Calculated properties

* LaZn₂PN₄ (I-42m): r²SCAN+U, at the ground state's structure estimated energy separation from the Ce³⁺ 5d state to the conduction band minimum -0.28 eV
* TaPt₂(001) (Cmcm): the study of adsorption in HSE06 (starting from r²SCAN's structures) hydrogen adsorption energy calculated with the HSE06 hybrid functional -0.55 eV
* Sr (Fm-3m): r²SCAN+rVV10 calculated bandgap 0.00 eV [expt.: band gap 0 eV (a metal, no gap)]
* B2CS (I-42d): r²SCAN volume 8.8 A^3/atom
* CoNi₃Si₄ (P2₁/m): r²SCAN elongation of the equilibrium morphology 1.1, equilibrium crystal shape (ECS) flatness 1.087, Wulff area fraction of the main facet family 20 %, area-averaged γ of the equilibrium crystal shape (ECS) 1.98 J/m², formation energy E_f of 5 nm NPs -0.282 eV/atom, equilibrium morphology sphericity 0.94
* Ba₂Ni₅Ge₄ (C2/m): r²SCAN+rVV10 volume 18.8 A^3/atom
* Y₅SbTe₄ (I4/m): r²SCAN+rVV10 enthalpy of formation -1.54 eV/atom
* LaGaTeO₆ (P-31c): DD-r²SCANH with spin-orbit coupling calculated bandgap 6.69 eV